Calculated properties

At the r2SCAN meta-GGA level, orthorhombic Ga<sub>2</sub>InP<sub>3</sub> (space group Cmc2<sub>1</sub>) shows a cell length a of 3.939 Å, a lattice parameter b of 20.56 Å, a c of 6.508 Å, a mass density of 4.375 g/cc, a ⟨d<sub>NN</sub>⟩ of 2.389 Å and a minimum distance from P to its nearest neighbors of 2.353 Å. According to r2SCAN meta-GGA, monoclinic YSeF (space group C2/m) has a cell length a of 7.021 Å, a lattice parameter b of 4.054 Å, a c of 9.241 Å, a mass density of 4.878 g/cc, a ⟨d<sub>NN</sub>⟩ of 2.596 Å and an average distance d<sub>avg</sub> from Se to the 4 nearest atoms of 2.844 Å. At the PET-OMat-S (machine-learned potential) level, cubic PtRhGe (space group F-43m) shows a cell volume per atom of 16 Å^3/atom. At the r2SCAN meta-GGA level, Mo ((110) in-plane biaxial strain of +1.6%) shows a mass density of 10.01 g/cc, a ⟨d<sub>NN</sub>⟩ of 2.718 Å, a minimum distance from Mo to its nearest neighbors of 2.718 Å, a distance from Mo to its farthest first-shell neighbor of 2.772 Å and a lattice strain Δd/d<sub>0</sub> of the (110) planes of -1.358 %. Experiment gives unstrained Mo (bc cubic, Im-3m) a density of 10.2 g/cm³ (293 K). At the TM level, cubic InRu<sub>2</sub>Zr (space group Fm-3m) shows a cell volume per atom of 17 Å^3/atom. According to DFT (PBEsol), Sn2SeS3 (space group R-3m) (-2.4% biaxial strain in the (0001) plane) has an elastic strain energy of 8.066 meV/atom and an average in-plane stress (tensile positive) of -2.358 GPa. According to r2SCAN meta-GGA, orthorhombic Pd<sub>5</sub>Mg (space group Cmmm) ((001) in-plane biaxial strain of -1.2%) has a cell volume per atom of 15 Å^3/atom. At the HSE06 hybrid DFT level, rhombohedral ordered In<sub>0.25</sub>Ga<sub>0.75</sub>As<sub>0.25</sub>Sb<sub>0.75</sub> (space group R3m) ((0001) in-plane biaxial strain of -3%) shows a cell volume per atom of 28 Å^3/atom. According to r2SCAN meta-GGA, Co2Ge2Si (space group P-3m1) has a mass density of 7.534 g/cc, a ⟨d<sub>NN</sub>⟩ of 2.388 Å, a cell length a of 3.922 Å, a c of 4.818 Å and a mean distance between the germanium site and the 11 closest atoms of 2.612 Å. At the HSE06 hybrid DFT level, tetragonal CuSrSi (space group I4<sub>1</sub>md) (remark: without LO-TO splitting) shows a maximum zone-center phonon frequency (no LO-TO splitting) of 262 1/cm. At the r2SCAN meta-GGA level, monoclinic SiSSe (space group Cc) shows a mean distance between the silicon site and the 4 closest atoms of 2.214 Å. At the DFT-LDA level, ScInSe2 (space group P63/mmc) (+2% biaxial strain in the (0001) plane, other dimensions held) shows a calculated VBM–CBM gap of 0.2 eV. According to BLYP+D3, monoclinic ordered AlSCl<sub>0.5</sub>Br<sub>0.5</sub> (space group Cm) (remark: without LO-TO splitting) has a maximum zone-center phonon frequency (no LO-TO splitting) of 535 1/cm. According to TASK, 1T-SnSe<sub>2</sub> has a calculated VBM–CBM gap of 1.4 eV. Measurements on SnSe2 (P-3m1) find a band gap of 1.0 eV (1T layered hexagonal (trigonal), optical absorption). At the PET-MAD-S 1.6 (machine-learned potential) level, trigonal Sn<sub>2</sub>CaSe<sub>3</sub> (space group P-3m1) shows a heat of formation of -1.0 eV atom⁻¹. According to DFT (PBEsol), tetragonal AlRu<sub>2</sub>Sc<sub>3</sub> (space group P4/mmm) has an intrinsic resistivity at 300 K of 10 μΩ cm. At the DFT (PBEsol) level, trigonal Zr<sub>2</sub>S (space group P-3m1) (remark: without LO-TO splitting) shows a maximum zone-center phonon frequency (no LO-TO splitting) of 376 1/cm. According to DFT (PBEsol), D019 Al<sub>3</sub>La has a cell volume per atom of 22 Å^3/atom. At the DFT (PBEsol) level, monoclinic AgCNS (+3% shear, axes [010] and [100]) (remark: without LO-TO splitting) shows a maximum zone-center phonon frequency (no LO-TO splitting) of 2141 1/cm. Experimentally, unstrained AgCNS (C2/c) has a highest zone-centre phonon of 2150 cm⁻¹ (powder, Raman). At the r2SCAN meta-GGA level, rocksalt CaTe (space group Fm-3m) shows a cell volume per atom of 33 Å^3/atom. Experiment gives CaTe (Fm-3m) a volume of 31.93 Å³/atom (diffraction). At the SevenNet-l3i5 (machine-learned potential) level, tetragonal PtHfSr (space group P4/nmm) shows a c<sub>44</sub> of 13.80 GPa, a Voigt-Reuss-Hill Poisson ratio ν<sub>VRH</sub> of 0.385, an aggregate compressional wave velocity V<sub>P</sub> of 2.867 km s⁻¹, an isotropic aggregate V<sub>S</sub> of 1.240 km s⁻¹ and a Debye temperature Θ<sub>D</sub> from the average sound velocity of 139.3 K. At the BLYP level, Na2Pd3O4 (space group Immm) (+2% uniaxial strain along [001]) shows a cell volume per atom of 13 Å^3/atom. At the r2SCAN meta-GGA level, rhombohedral ordered In<sub>0.5</sub>Al<sub>0.5</sub>P<sub>0.5</sub>Sb<sub>0.5</sub> (space group R3m) ((0001) in-plane biaxial strain of -1.2%) shows a cell volume per atom of 27 Å^3/atom. At the SevenNet-0+D3(BJ) (machine-learned potential) level, Sr3PbSe4 (space group P4/mmm) (+1% biaxial strain in the (001) plane) shows a cell volume per atom of 30 Å^3/atom.